Simulation summary

HSE06 gives a neutral magnesium vacancy (site 2 of 3) in CrMg6NiO8 in #123 (32 atoms per supercell) a density of states within about 0.4 eV of the Fermi level of 0.000 states/eV per atom, a net spin moment of the cell of 10 μB and a largest spin moment on one atom of 2.650 μB. LDA+U predicts that a (11-20)-oriented BaMnO6Pt surface in #149 (film thickness 5.1 Å) has a net moment of 0.22 μB per atom. Measurements on Ga2S3 (Cc) find a band gap of 3.2 eV. LDA gives Ga2S3 in I41md a computed widest gap near the Fermi level of 2.317 eV and a computed gap between filled and empty levels of 2.317 eV. r²SCAN gives a neutral zirconium-on-titanium antisite (site 2 of 2) in ordered Hf0.375Zr0.375Ti0.25N in #8 (48 atoms per supercell) a mean outward shift of the defect site's first shell of neighbours of 0.050 Å and a largest shift of a host atom of 0.052 Å. r²SCAN predicts that the (010) surface of Cd3ZnS3Te in Cm (10.3 Å film) has a surface energy of 0.26 J/m². Experimentally, bulk CaF2 (Fm-3m) has a smallest direct gap of 12.1 eV (far-UV reflectance). HSEsol predicts that a (311)-oriented alpha-calcium fluoride surface (film thickness 6.5 Å) has a computed smallest direct gap of 8.194 eV. MS1 gives a neutral lithium interstitial in ordered InP0.625Sb0.375 in #8 (32-atom supercell, elemental reference states) (remark: doubtful: it includes the strain energy of another functional's geometry) a defect formation energy of -0.14 eV. HSEsol+SOC predicts that a (010)-oriented LuO4Y surface in #8 (film thickness 9.1 Å) has a computed smallest direct gap of 3.883 eV. r²SCAN predicts that a (010)-oriented MgPd2 surface in #62 (film thickness 8.2 Å) has a surface energy of 1.43 J/m². HSE06 gives In6LaNi4 in #121 a computed band gap of 0.00 eV. PBEsol gives CoSn in #221 a net moment of 0.30 μB per atom. SevenNet-l3i5 (machine-learned potential) gives a cobalt-for-copper substitution (12-fold site) in Cu4Hf3Si2 in #189 (1 out of 12) a substitution energy of -0.23 eV.